Task: estimate the DFT (LDA) result for MnTiSr2O6 [Fm-3m] ([001]–[110] shear strain: +1.8%) (remark: doubtful).
Answer: harmonic average of the effective mass of holes over crystal directions 2.685 m_e

Q: What does DFT (PBE) give for BIn2N3 [P3m1]?
A: The harmonic average of the effective mass of holes over crystal directions is 0.175 m_e.

Q: What does PET-OMat-S (machine-learned potential) give for Zr6BSnSi [P-6] (remark: without LO-TO splitting)?
A: The ω_max(Γ) is 480 cm⁻¹.

Task: estimate the PET-OMat-S (machine-learned potential) result for PdCo [R-3m].
Answer: cell volume per atom 13 A^3/atom

Task: estimate the MACE-MPA-0+D3(BJ) (machine-learned potential) result for In2PO5 [P-1] (ε_biax = -1% in the (001) plane).
Answer: cell volume per atom 13 A^3/atom
When unstrained In2PO5 (P-1) is measured, the volume is 12.28 Å³/atom (diffraction).

Q: What does DFT (PBEsol) give for HfTiO4 [Pc] (+1.5% uniaxial strain along [001], other dimensions held)?
A: The harmonic average of the effective mass of holes over crystal directions is 1.133 m_e, the energy difference ΔE with respect to the unstrained lattice is 2.657 meV/atom and the uniaxial stress (tension positive) is 5.844 GPa.

Task: estimate the DFT (LDA) result for PtCo3Si4 [R3].
Answer: mean density of states in a window of roughly ±0.2 eV centred on E_F 0.438 states/eV per atom

Task: estimate the DFT (PBE) result for CuGe2N3 [Cmc21] (-1.6% biaxial strain in the (001) plane).
Answer: first-shell Cu bond distance (max.) 2.141 angstrom and ε_zz (z normal to the (001) plane) 0.921 %

Q: What does DFT (PBE) give for ordered Sn0.25Ge0.25Si0.5O2 [Cmmm]?
A: The cell volume per atom is 10 A^3/atom.

Q: What does DFT (PBE) give for Ni7Si4 [P-6m2]?
A: The E_form is -0.5 eV atom⁻¹.

Q: What does DFT (PBE) give for GaMn3 [P2_1/m] (ε_biax = +1% in the (010) plane)?
A: The first-shell Ga bond distance (max.) is 2.688 angstrom and the ε_zz (z normal to the (010) plane) is -0.427 %.

Q: What does rigid-ion Morse (force field) give for Li2CoGeO4 [P2/m] (remark: without LO-TO splitting)?
A: The ω_max(Γ) is 803 cm⁻¹.